crystal	space group	case	method	remark	result	measured
diamond cubic Si (111)	Fd-3m, No. 227	12.5 Å film, hydrogen-capped	DFT-PBEsol	-	ionization potential 4.7 eV	-
tantalum vanadium niobium oxide (TaVNb₂O₁₀)	Cm, No. 8	-	hybrid DFT (HSE06)	doubtful: it includes the strain energy of another functional's geometry	mixing energy relative to TaNbO₅ and VNbO₅ in the C2/m structure 23.17 meV/atom	-
Ni₄SiGeO₈	F-43m, No. 216	-	PET-OMat-S (machine-learned potential)	-	Hill shear modulus 89.43 GPa; Hill Young's modulus EH 230.6 GPa; maximum zone-centre phonon frequency ω_max of the modelled cell 772.5 cm-1; mixing energy relative to Ni₂GeO₄ and Ni₂SiO₄ in the Fd-3m structure 3.061 meV/atom; Poisson's ratio (Voigt–Reuss–Hill average) 0.289; vL (polycrystal) 7.375 km s⁻¹	-
tungsten cobalt boride (W₂CoB₂)	Immm, No. 71	(100)-oriented surface, 6.3 Å film	RPBE	-	work function φ 4.3 eV	-
palladium silicide (Pd₂Si)	P31m, No. 157	neutral silicon vacancy defect (site 2 of 2), 27-atom cell	DFT-PBE	-	DOS within ~0.4 eV of EF 0.356 states/eV per atom	-
Al₃GaNAs₃	Cm, No. 8	-	DFT-PBEsol	doubtful: it includes the strain energy of another functional's geometry	mixing energy relative to Ga₄NAs₃ and Al₄NAs₃ in the I-42m structure -2.466 meV/atom	-
2H-AlP (11-20)	-	13.5 Å film	HSE06@PBE	-	theoretical smallest direct gap 2.640 eV	bulk AlP (F-43m): smallest direct gap = 3.6 eV (298 K)
Cd₃Hg₃Se₅Te	P3m1, No. 156	-	DFT (LDA)	doubtful: it includes the strain energy of another functional's geometry	formation energy per atom -0.3 eV atom⁻¹	-
B2 FeAl (110)	-	6.0 Å film	DFT (LDA)	-	net magnetization 0.7 μB/atom	-
NiPdAl4O8	F-43m	-	revPBE	-	DOS within ~0.4 eV of EF 0.412 states/eV per atom; spin polarization near EF -16.74 %; maximum spin magnetic moment on a single atom 1.529 μ_B	-
Ti-Ta-Al compound TiTaAl₆	P4/mmm, No. 123	neutral nitrogen interstitial defect, 32-atom cell	DFT (r2SCAN)	-	maximum host-atom displacement 0.099 angstrom	-
barium aluminum arsenide (Ba₂AlAs)	Amm2, No. 38	-	DFT-PBE	-	S-wave velocity of the polycrystalline material 1.933 km s⁻¹; Debye characteristic temperature from elastic data 196.8 K	-
cadmium mercury telluride (Cd₄HgTe₅)	Imm2, No. 44	-	Stillinger-Weber (force field)	-	atomic volume 34 A^3/atom	-
titanium tantalum niobium carbide (TiTa₂NbC₄)	R3m, No. 160	(11-20)-oriented surface, 4.7 Å film	DFT-PBE	-	surface formation energy 3.4 J/m2	-
rutile GeO2	P42/mnm	neutral Ge vacancy, 48-atom cell, Ge-rich	DFT (r2SCAN)	-	ΔEf 12.8 eV	-
zabuyelite (Li₂CO₃)	-	(001)-oriented surface, 11.2 Å film	PBE0@PBE	-	theoretical VBM–CBM gap 7.6 eV	bulk Li2CO3 (C2/c): optical gap = 7.5 eV (roughly, between 7.1 and 7.6 eV by the onset's assumed shape, at 295 K, by reflection electron energy loss spectroscopy)